Simulation summary

PBEsol run on HfTiSnO6 (P312), at 4.5 gigapascals finished: volume = 11.2 Å^3/atom
r2SCAN run on MgMnSe2 (Cm) (remark: not the ground state) finished: volume = 26.0 Å^3/atom
HSE06 run on MgZnSn2As4 (I-4), under biaxial strain of -1% in the (100) plane finished: volume = 26.2 Å^3/atom
LDA run on NiSi2 (Fm-3m) finished: volume = 12.7 Å^3/atom [experimental value: volume 13.17 Å³/atom (diffraction)]
PBEsol run on Li2BF5 (I41/amd) finished: volume = 10.1 Å^3/atom
PBEsol run on Y6C2NO3 (C2/m) finished: volume = 14.5 Å^3/atom
MACE-MPA-0 (machine-learned potential) run on Cd7S3Te4 (Imm2) finished: volume = 31.9 Å^3/atom
GFN1-xTB (tight binding) run on Ga4AlP4Sb (Imm2), under biaxial strain of -3% in the (001) plane finished: volume = 22.4 Å^3/atom